Computed values

Crystal  Space group  Case  measured  Functional  Remark  Result
Sn3SSe5  -  two-dimensional (2D) nanosheet  -  hybrid DFT (HSE06)  -  calculated band gap 1.5 eV
ThP2C  No. 166  -  -  DFT (r2SCAN)  -  density of states within about 0.4 eV of the Fermi level 0.440 states/eV per atom
rock-salt sodium bromide  -  at 3 GPa  NaBr (Fm-3m) at ambient pressure: volume 26.65 Å³/atom (305 K, diffraction)  PET-OMAD-S+D3(BJ) (machine-learned potential)  -  volume 22 Å³ per atom
ordered In0.5Al0.5N  No. 156  +1.5% biaxial strain in the (0001) plane  In0.5Al0.5N (alloy, wurtzite, P63mc): optical gap 2.56 eV (film, sputtered on sapphire, degenerate n-type 10^20-10^21 cm-3, Burstein-Moss shifted)  AM05  -  calculated band gap 0.9 eV
Zr2CN  No. 12  -  -  SevenNet-0 (machine-learned potential)  -  volume 13 Å³ per atom
AgCu2Ni  F-43m  on the lattice of AgCu2Al  -  LDA (VWN)  -  net magnetic moment 0.0 μB per atom
AlB3N4  No. 38  -  -  rVV10  -  mean electron effective mass 0.92 electron masses
Pd2Te2SeS  No. 156  P3m1 order with 25% unlike pairs  -  PBE+D3(BJ)  -  volume 21 Å³ per atom
wurtzite aluminum antimonide  -  -  AlSb (F-43m): band gap 1.68 eV (27 K)  GW (G0W0@PBE)  -  calculated band gap 1.4 eV
Ba2SrTi3O9  No. 65  +0.5% biaxial strain in the (001) plane  -  DFT (PBEsol)  -  calculated band gap 1.8 eV
Li4WO4  I4/mmm  -  -  MACE-MPA-0 (machine-learned potential)  -  bulk modulus 93 GPa
ordered GaSe0.5S0.5  -  two-dimensional (2D) nanosheet  -  DFT (PBE)  doubtful  electron affinity 4.2 eV
ZrPtSe4  -  two-dimensional (2D) nanosheet  -  HSE06@PBE  -  calculated smallest direct gap 1.317 eV
LiMg2  No. 194  -  -  MEAM (force field)  -  bulk modulus 25 GPa
SrBaMg4Sb4  No. 10  -  -  PET-OMat-S (machine-learned potential)  -  formation energy -0.7 eV per atom
ZnBi2O6  No. 136  -  -  LAK  -  volume 13 Å³ per atom
In2GaAlSb4  P-4m2  +3% uniaxial strain along [001]  -  DFT (r2SCAN)  -  calculated smallest direct gap 0.293 eV
Pd2AuAg  No. 12  -  -  DFT (PBE)  -  transverse speed of sound in a polycrystal 1.876 km/s; elastic Debye temperature 246.8 K
TiIr2Al  P4/mmm  -  -  MACE-MPA-0 (machine-learned potential)  -  lowest optical phonon at the zone centre (negative if imaginary) 73.41 cm⁻¹
double perovskite Ba2CoMoO6  -  at 4.5 GPa  Ba2CoMoO6 (Fm-3m) at ambient pressure: a = 8.086 Å  DFT (PBE)  -  lattice constant a 8.026 Å; density 6.752 g/cm³; mean distance to the nearest neighbour 2.132 Å; mean distance from the Co site to its 6 nearest neighbours 2.074 Å
cubic SrTiO3  Pm-3m  +1% uniaxial strain along [110]  unstrained SrTiO3 (Pm-3m): smallest direct gap 3.85 eV (spectroscopic ellipsometry at room temperature)  DFT (PBEsol)  -  calculated smallest direct gap 2.112 eV
SnCdSe2  No. 123  -1.2% uniaxial strain along [001]  -  MS2  doubtful  mean Fermi velocity 6.926 10⁵ m/s
ZnTiO3  R-3  on the lattice of CdTiO3  unstrained ZnTiO3 (R-3): band gap 3.1 eV  DFT (PBEsol)  -  calculated smallest direct gap 3.076 eV
CsLiCoF4  No. 123  -  -  PET-OMat-S (machine-learned potential)  not the ground state  lowest optical phonon at the zone centre (negative if imaginary) -64.29 cm⁻¹
AlCdInO4  No. 160  -  -  DFT (r2SCAN)  -  hole mass (harmonic mean over directions) 2.746 m_e
ordered Ge0.2Si0.8C  No. 156  -  -  DFT (r2SCAN)  -  volume 11 Å³ per atom
ZrVMo2Si4  No. 25  -  -  DFT (PBE)  -  formation energy -0.3 eV per atom
ordered Hf0.25Ti0.75O2  No. 12  +0.75% uniaxial strain along [001]  -  WC  doubtful  mean electron effective mass 0.91 electron masses
thortveitite (scandium disilicate)  -  -  -  B3LYP  -  calculated band gap 6.5 eV
HfZrN2  P-6m2  -  -  MS2  doubtful: it includes the strain energy of another functional's geometry  formation energy -1.8 eV per atom
PtNi3GeSi3  No. 6  -  -  PET-OMat-S (machine-learned potential)  -  formation energy -0.5 eV per atom
AlBN2  No. 26  +3% uniaxial strain along [100]  -  DFT (LDA)  doubtful  hole mass (harmonic mean over directions) 1.105 m_e